Computed values

rev-vdW-DF2 gives 1T-hafnium diselenide (P-3m1) a volume of 25 Å3/atom.
GGA-PBE gives the scandium bismuth iron oxide ScBi2FeO6 (R3) (+1% (0001) biaxial strain) a volume of 14 Å3/atom.
PET-OMat-S (machine-learned potential) gives ordered W0.375Mo0.625N (P-3m1) (-1% axial strain in the [1-100] direction) a volume of 10 Å3/atom.
GGA-PBE predicts that ordered Sn0.5Si0.25Ge0.25O2 (Immm) (-0.75% (001) biaxial strain) has an orientationally averaged effective hole mass (harmonic average) of 1.385 m_0.
rev-vdW-DF2 predicts that intermetallic FeNi2 (I4/mmm) has a net spin moment of 1.2 Bohr magnetons per atom. As measured, FeNi2 (alloy, Fm-3m) has a saturation moment per atom of 1.444 μB (2 K, SQUID).
MACE-MPA-0 (machine-learned potential) predicts that Zn2GaAl3O8 (R-3m) has a volume of 10 Å3/atom.
PET-MAD-S 1.6 (machine-learned potential) gives the zirconium aluminum nitride Zr4AlN3 (P6_3/mmc) a B_0 of 163 GPa.
PBE0 predicts that beta-silicon nitride has a calculated lowest direct band-gap energy E_dir of 6.692 eV. Experimentally, Si3N4 (cubic spinel, Fd-3m) has a band gap of 4.8 eV (powder, soft X-ray absorption and emission spectroscopy).
HSE06@PBE predicts that a sheet of ordered W0.5Mo0.5Te2 (+2.4% in-plane biaxial strain) has a calculated lowest direct band-gap energy E_dir of 1.453 eV.
GGA-PBEsol predicts that Fe2CoNi (Pmm2) (+3.6% shear strain between [001] and [010]) (remark: doubtful) has a DOS spin polarization near E_F of -23.55 %.
SevenNet-0 (machine-learned potential) gives ordered YRe2Si0.5Ge0.5C (Amm2) a volume of 16 Å3/atom.
r²SCAN predicts that zirconium silicate (ZrSiO4) (Cmmm) has a calculated VBM–CBM gap of 2.1 eV. In experiments on ZrSiO4 (phase not stated), the band gap is 6.5 eV.
GGA-PBE predicts that the vanadium niobium carbide VNbC2 (P-6m2) has a volume of 11 Å3/atom.
PET-OMAD-S (machine-learned potential) gives ordered ZnS0.5Te0.5 (R3m) (+1.6% (0001) biaxial strain) a total energy per atom referenced to zero strain of 4.255 meV per atom and a mean in-plane stress σ_∥ (positive = tensile) of 1.822 GPa.
PBE+D3(BJ) gives HfSnS2Se2 (P2/m) (-0.5% (100) biaxial strain) a unit-cell edge length a of 5.955 Å, a lattice constant b of 3.676 Å, a c lattice constant of 6.523 Å, a mass per unit volume of 6.048 g/cm^3, an avg. NN distance r_NN of 2.608 Å and a minimum first-shell distance around Hf of 2.543 Å.
GFN1-xTB (tight binding) predicts that GeSi5 (I-4m2) (at 2 GPa) (remark: without LO-TO splitting) has a highest phonon wavenumber at q = 0 (without LO–TO splitting) of 458 cm^-1.